Computed values

compound  space group  functional  bulk modulus [GPa]  experimental value
ScRuAl  I4mm  r2SCAN meta-GGA  136  -
Ac₃Pt₅  P-62m  r2SCAN meta-GGA  104  -
Zr₃O₃N₂  Cmcm  r2SCAN meta-GGA  184  -
Mg2MnIr5B2  P4/mbm  r2SCAN meta-GGA  222  -
Gd₂Rh₂Pb  Immm  r2SCAN+rVV10  108  -
beryllium sulfate  I-4  r2SCAN+rVV10  39  -
CaYCu₄Si₄  P4/mmm  r2SCAN meta-GGA  113  -
BaPb₂Bi₂  R-3m  r2SCAN+rVV10  32  -
Ru3Os2ZnSi4  P4/mmm  r2SCAN meta-GGA  261  -
Rb₃NaPb₄  Cmcm  r2SCAN meta-GGA  12  -
strontium tungstate  P2₁/c  r2SCAN meta-GGA  67  SrWO4 (scheelite, I41/a): bulk modulus 63 GPa (powder, ADXRD in diamond-anvil cell)
CoAl₆  C2/c  r2SCAN meta-GGA  113  -